{"compound": "A15 V3As", "space_group": "Pm-3n", "system": "(100) surface, ending in half a plane of V over V2As", "method": "r²SCAN", "E_vac − EF [eV]": 3.78}
{"compound": "hexagonal Ti2InN (10-10)", "space_group": "No. 194", "system": "terminated by half a plane of N, with Ti2In beneath", "method": "r²SCAN", "E_vac − EF [eV]": 4.22}
{"compound": "Y6BSe3S2", "space_group": "C2/m", "system": "(10-1) surface, ending in Y over Y4BSe3S2", "method": "r²SCAN", "E_vac − EF [eV]": 2.59}
{"compound": "rhombohedral CaAu3Al7 (10-11)", "space_group": "No. 167", "system": "terminated by half a plane of AuAl, with Al beneath", "method": "r²SCAN", "E_vac − EF [eV]": 4.07}
{"compound": "Au4In", "space_group": "C2/m", "system": "(20-1) surface, ending in Au over Au and Au", "method": "r²SCAN", "E_vac − EF [eV]": 4.90}
{"compound": "cubic YPd3S4 (1 1 1)", "space_group": "No. 223", "system": "Y-terminated, with Pd3S4 beneath", "method": "r²SCAN", "E_vac − EF [eV]": 4.11}
{"compound": "Co2FeGa", "space_group": "Fm-3m", "system": "(100) surface, ending in 2 Co over FeGa", "method": "r²SCAN", "E_vac − EF [eV]": 4.16}
{"compound": "tetragonal YbMn4Al8 (1 1 0)", "space_group": "No. 139", "system": "terminated by 2 Al, with 2 Al and YbMn2 beneath", "method": "r²SCAN", "E_vac − EF [eV]": 4.43}
{"compound": "hexagonal ScRh6P4 (10-10)", "space_group": "No. 174", "system": "Rh-terminated, with P beneath", "method": "r²SCAN", "E_vac − EF [eV]": 4.37}
{"compound": "tetragonal Ba3Lu2O7 (1 0 5)", "space_group": "No. 139", "system": "terminated by 4 O (out of 5 O), with Ba beneath", "method": "r²SCAN", "E_vac − EF [eV]": 5.27}
{"compound": "hexagonal PrAuIn (11-21)", "space_group": "No. 189", "system": "AuIn-terminated, with Pr beneath", "method": "r²SCAN", "E_vac − EF [eV]": 3.92}
{"compound": "tetragonal Co8Pd (1 0 0)", "space_group": "No. 139", "system": "Co2Pd-terminated, with Co beneath", "method": "r²SCAN", "E_vac − EF [eV]": 4.55}
{"compound": "tetragonal Fe6AlSi (0 0 1)", "space_group": "No. 123", "system": "terminated by 2 Fe, with FeSi beneath", "method": "r²SCAN", "E_vac − EF [eV]": 4.74}
{"compound": "monoclinic Ni3Ge4 (0 0 1)", "space_group": "No. 12", "system": "NiGe-terminated, with Ge beneath", "method": "r²SCAN", "E_vac − EF [eV]": 4.53}
{"compound": "orthorhombic LaMg4Rh (1 0 0)", "space_group": "No. 51", "system": "Mg-terminated, with LaMgRh beneath", "method": "r²SCAN", "E_vac − EF [eV]": 3.27}
{"compound": "tetragonal ordered Ba0.0625Sr0.9375 (1 0 0)", "space_group": "No. 123", "system": "terminated by 8 Sr, with BaSr7 beneath", "method": "r²SCAN", "E_vac − EF [eV]": 2.56}
{"compound": "SrRh6SiAs3", "space_group": "P-6m2", "system": "(10-10) surface, ending in Rh over 2 Rh", "method": "r²SCAN", "E_vac − EF [eV]": 4.70}
{"compound": "tetragonal La3Ni2B2N3 (1 1 0)", "space_group": "No. 139", "system": "terminated by half a plane of Ni, with La3B2N3 beneath", "method": "r²SCAN", "E_vac − EF [eV]": 2.51}
{"compound": "Zr2InN", "space_group": "R-3m", "system": "(0001) surface, ending in Zr over N", "method": "r²SCAN", "E_vac − EF [eV]": 4.46}
{"compound": "trigonal Ti6Sn2O (0001)", "space_group": "No. 164", "system": "O-terminated, with Sn beneath", "method": "r²SCAN", "E_vac − EF [eV]": 4.30}
{"compound": "Pt2Sn3", "space_group": "P63/mmc", "system": "(10-11) surface, ending in Pt over Sn", "method": "r²SCAN", "E_vac − EF [eV]": 4.58}
{"compound": "L12 TiPt3", "space_group": "Pm-3m", "system": "(100) surface, ending in 2 Pt over TiPt", "measured": "TiPt3 (Pm-3m): work function 5.02 eV (single crystal, (111) face, ultraviolet photoelectron spectroscopy)", "method": "r²SCAN", "E_vac − EF [eV]": 5.03}
{"compound": "tetragonal La2MgPt4Si3 (1 1 2)", "space_group": "No. 115", "system": "PtSi-terminated, with La2MgPt2Si beneath", "method": "r²SCAN", "E_vac − EF [eV]": 3.59}
{"compound": "ScInGa2", "space_group": "P4/mmm", "system": "(001) surface, ending in ScIn over 2 Ga", "method": "r²SCAN", "E_vac − EF [eV]": 3.87}